Computed values

compound; space group; case; theory; remark; result; observed
Au2Li; Cmmm; -; PBE+D3(BJ); doubtful: it includes the strain energy of another functional's geometry; energy of formation -0.30 eV/atom; -
Sn3N4; I-43d; -; HSEsol; -; calculated band gap 1.27 eV; Sn3N4 (γ, spinel, Fd-3m): band gap 1.55 eV
L12 MnPt3; Pm-3m; spins alternating (111) planes; PBEsol; -; calculated band gap 0.00 eV; -
Si2Sr; R-3m; -; PBEsol; -; density of states within about 0.2 eV of the Fermi level 0.193 states/eV per atom; -
CGe3Pb2Si2; Fmm2; -; rev-vdW-DF2; doubtful: it includes the strain energy of another functional's geometry; energy of formation 0.43 eV/atom; -
CrI2O7; Cmcm; -; PBE+U; -; net moment 0.20 μB/atom; -
GeSiW; Amm2; -; PBE; -; calculated band gap 0.00 eV; -
I2MoP2W; Pmc21; -; rev-vdW-DF2; -; volume 22.1 Å³/atom; -
NbTi2TaGe4; Pmmm; at 16 GPa; r2SCAN+rVV10; -; density of states within about 0.2 eV of the Fermi level 0.456 states/eV per atom; -
delta-NW; -; uniaxial strain ε = +1.6% along [1-100]; LDA; -; lowest optical phonon at the zone centre (negative if imaginary) 489.4 cm⁻¹; -
HfTiO4; I-4m2; at 5 GPa; vdW-DF-cx; -; volume 12.4 Å³/atom; -
alpha-quartz O2Si; -; -; PET-OMat-S (machine-learned potential); doubtful: the cell is unstable against strain in DFT; bulk modulus 40 GPa; bulk modulus 37.7 GPa (α-quartz, 293 K, adiabatic, Hill average from single-crystal elastic constants, resonance)
zinc-blende GaP; F-43m; +2% biaxial strain in the (110) plane, other dimensions held; PW91; -; calculated band gap 1.03 eV; unstrained GaP (F-43m): band gap 2.26 eV (300 K)
zinc-blende AlP; -; -; HSE06; -; calculated band gap 2.30 eV; band gap 2.45 eV (300 K, indirect absorption edge)
EuH2; Fm-3m; -; PBE+U; -; volume 16.0 Å³/atom; EuH2 (Pnma): volume 14.20 Å³/atom (diffraction)
Ge2HfSi2V2Zr; Pmm2; uniaxial [001] strain of -2.25%, laterally clamped; PBEsol; -; "density of states within about 0.4 eV of the Fermi level 0.759 states/eV per atom; uniaxial stress, positive in tension -3.417 GPa"; -
AgNaO; P4/mmm; -; PBE; -; calculated band gap 0.00 eV; -
Ca2O5Zn3; Immm; at p = 8 GPa; MACE-MPA-0 (machine-learned potential); -; volume 11.5 Å³/atom; -
NaSb2Se4Tl; C2/m; uniaxial strain ε = +2% along [001]; PBEsol; doubtful: the gap is so narrow that the bands may be crossed or inverted; calculated smallest direct gap 0.583 eV; -
Ba4O12Sn2TiZr; I4/mmm; ε_biax = +1% in the (100) plane; rigid-ion Morse (force field); -; "energy relative to the unstrained cell 2.715 meV/atom; mean in-plane stress, positive in tension 3.087 GPa"; -
Si5Sn3; Pm; -; GFN1-xTB (tight binding); without LO-TO splitting; top optical phonon 482 cm-1; -
Al2NbRu4Ti; R-3m; ε_biax = -1% in the (0001) plane; r²SCAN; -; strain normal to the (0001) plane 0.885 %; -
CrNi3; R-3m; -; LDA (VWN); -; "density of states within about 0.2 eV of the Fermi level 1.692 states/eV per atom; mean Fermi velocity 2.179 10⁵ m/s; largest spin moment on one atom 0.000 μB"; -
HfO4Sn; Cmmm; -; RPBE; -; volume 13.2 Å³/atom; -
kyanite (Al2O5Si); -; -; PBEsol; -; energy of formation -3.02 eV/atom; formation enthalpy -2594 kJ/mol, or -3.361 eV/atom (298 K, NIST-JANAF thermochemical tables)
gamma-AlTi; -; -; revTPSS; -; volume 15.9 Å³/atom; -
AlLiO2; P3m1; -; GW (G0W0 from PBE); -; calculated smallest direct gap 4.322 eV; -
MoSTe; -; sheet; HSEsol; doubtful: the step to a band edge, which was taken from another method's bands, may not hold here; calculated smallest direct gap 0.417 eV; -
Al6PN5; P31m; -; r²SCAN; -; volume 11.7 Å³/atom; -
Ga; Cmce; -; WC; -; density of states within about 0.2 eV of the Fermi level 0.214 states/eV per atom; -
Rh; Fm-3m; -; PBEsol; -; volume 13.6 Å³/atom; volume 13.75 Å³/atom (diffraction)
BaO2Sr; R-3m; ε_biax = -3% in the (0001) plane; PBE; -; calculated band gap 2.47 eV; -